MnP-type NiSi in Pnma, +4.5% biaxial strain in the (001) plane, other dimensions held
functional: r2SCAN
bulk resistivity at room temperature: 11.7 μΩ·cm
experiment: unstrained NiSi (Pnma): resistivity 14 μΩ cm

LaPdAuZn in R3m, on the lattice of LaPdCuZn
functional: PBEsol
lowest zone-center optical phonon frequency (negative if imaginary): 88.11 cm-1

SrCa2PbTeSe3 in Pm
functional: LDA
average volume per atom: 27.9 Å^3/atom

CaCu2 in Imma
functional: PBEsol
K$_0$: 67 GPa

monoclinic Ba$_2$SnF$_8$ in C2/m
functional: PET-MAD-S 1.6 (machine-learned potential)
average volume per atom: 18.4 Å^3/atom

orthorhombic Li$_2$H$_4$O$_2$BrI in Pmm2, +1% [001] uniaxial strain
functional: evGW@r²SCAN
calculated bandgap energy: 7.15 eV

tetragonal osmium tetraoxide (OsO$_4$) in I$\bar{4}$2m, at a pressure of 4 GPa
functional: HSE06+D3
relative volume variation: -21.15 %

orthorhombic YBi$_3$O$_4$Se$_2$ in Amm2, (001) biaxial strain, ε$_∥$ = +1%, ε$_⊥$ = 0
functional: r²SCAN+rVV10
strain energy: 2.764 meV per atom
mean biaxial stress (tension positive): 2.421 GPa

L21 LuAu$_2$In
functional: r2SCAN
electron-phonon mass enhancement parameter λ: 0.672
electronic mean free path ℓ at 300 K: 6.532 nm

monoclinic Ga$_2$Se$_2$S in Cm
functional: r²SCAN+D3(BJ)
remark: without LO-TO splitting
highest Γ-point phonon frequency: 355 cm-1

thortveitite (Sc2Si2O7) in C2/m
functional: r²SCAN+D3(BJ)-ATM
lowest zone-center optical phonon frequency (negative if imaginary): 138.7 cm-1
one-third of the trace of the high-frequency dielectric tensor: 3.335
mean long-wavelength refractive index: 1.826
experiment: refractive index 1.809 (thortveitite, single crystal, at 589 nm, greatest principal value)

GaAlN2 in R3m
functional: PBEsol
calculated E$_g$ (direct): 2.533 eV

hexagonal TiTaCu$_2$ in P$\bar{6}$m2
functional: PBEsol
density of states N(E) averaged over approximately E$_F$ ± 0.2 eV: 1.007 states/eV per atom
free-carrier plasma energy averaged over all directions: 4.533 eV
ħω_p,ab: 4.388 eV
bare c-axis plasma frequency ω$_p$,c: 4.810 eV
directionally averaged resistivity–mean free path product: 9.642 10⁻¹⁶ Ω m²
basal-plane resistivity scaling figure of merit (ρ$_{0λ}$): 10.00 10⁻¹⁶ Ω m²

Na3WO3F3 in R3
functional: r2SCAN
ε$_s$: 5.9

Cs2SnI3Br in I4mm
functional: PBEsol
formation energy from the elements: -1.33 eV atom⁻¹

rhombohedral ScNaS$_2$ in R$\bar{3}$m, at the lattice parameters of ScInS$_2$
functional: r2SCAN
mean nearest-neighbour distance: 2.752 angstrom
average distance from the Na site to its 6 nearest neighbors: 3.105 angstrom

ZnS in P63mc, +1% uniaxial strain along [1-100]
functional: PBEsol
lowest zone-center optical phonon frequency (negative if imaginary): 17.51 cm-1

Ga4BP5 in R3m
functional: r2SCAN
remark: without LO-TO splitting
highest Γ-point phonon frequency: 724 cm-1

rhombohedral LiInSn$_2$O$_6$ in R3
functional: PBEsol
K$_0$: 144 GPa

tetragonal Al$_5$PAs$_4$ in I$\bar{4}$
functional: r2SCAN
lowest zone-center optical phonon frequency (negative if imaginary): 123.3 cm-1
lattice thermal conductivity (κ$_{xx}$ + κ$_{yy}$ + κ$_{zz}$)/3 at 300 K: 54.37 W/(m·K)
in-plane (⊥ c) lattice thermal conductivity at 300 K: 54.85 W/(m·K)
c-axis phonon thermal conductivity κ$_{ph}$ at T = 300 K: 53.42 W/(m·K)
mean phonon thermal conductivity κ$_{ph}$ at 300 K, excluding phonon-isotope scattering: 54.37 W/(m·K)

monoclinic RbCdClBr$_2$ in P2$_1$/m
functional: PBEsol
lowest zone-center optical phonon frequency (negative if imaginary): 36.91 cm-1
one-third of the trace of the high-frequency dielectric tensor: 3.352
mean long-wavelength refractive index: 1.831

orthorhombic C$_4$N$_6$ in Cmce
functional: r²SCAN+D3(BJ)
average volume per atom: 13.6 Å^3/atom
experiment: volume 14.21 Å³/atom (150 K, diffraction)

Pb2AlNbO6 in Fm-3m
functional: r²SCAN+rVV10
remark: doubtful
electron effective mass: 0.66 mₑ

InGaZnO4 in R3m, -2% uniaxial strain along [0001]
functional: PBEsol
average volume per atom: 11.6 Å^3/atom

SnHfSiGeO7 in P1
functional: PBEsol
speed of sound (shear waves, polycrystal): 3.080 km s⁻¹
Debye temperature from elastic constants: 432.7 K

orthorhombic CaYIr$_2$Ga in Imm2
functional: PET-MAD-S 1.6 (machine-learned potential)
formation energy from the elements: -0.80 eV atom⁻¹

monoclinic Ba$_2$SrZn$_3$O$_6$ in C2
functional: HSE06
G$_H$: 36.59 GPa
VRH Young's modulus: 97.06 GPa
max. Γ phonon freq. (computed cell): 638.2 cm-1
ΔH$_{mix}$ relative to BaZnO$_2$ (P3121) and SrZnO$_2$ (P3121): 2.399 meV per atom
Poisson's ratio (Voigt–Reuss–Hill average): 0.326
speed of sound (longitudinal, polycrystalline): 5.048 km s⁻¹

cubic Cs$_2$SrCdCl$_6$ in Fm$\bar{3}$m
functional: PBEsol
K$_0$: 28 GPa

Zr2AlC in R-3m, on the lattice of Zr2GaC
functional: r2SCAN
basal-plane resistivity scaling figure of merit (ρ$_{0λ}$): 13.54 10⁻¹⁶ Ω m²
bulk resistivity × MFP, c direction: 47.70 10⁻¹⁶ Ω m²

rhombohedral ScHfN$_2$ in R$\bar{3}$m
functional: GAM
basal-plane resistivity scaling figure of merit (ρ$_{0λ}$): 10.77 10⁻¹⁶ Ω m²
bulk resistivity × MFP, c direction: 10.41 10⁻¹⁶ Ω m²
energy per atom referenced to the P4/mmm structure: -3.83 meV per atom

rhombohedral MgLa$_2$ZrO$_6$ in R3
functional: PBEsol
Debye temperature from elastic constants: 462.8 K

trigonal TiRu$_2$CN$_2$ in P$\bar{3}$m1
functional: PET-OMAD-S (machine-learned potential)
C$_{44}$: 90.44 GPa
Poisson's ratio (Voigt–Reuss–Hill average): 0.321
speed of sound (longitudinal, polycrystalline): 7.076 km s⁻¹
speed of sound (shear waves, polycrystal): 3.634 km s⁻¹
Debye temperature from elastic constants: 570.8 K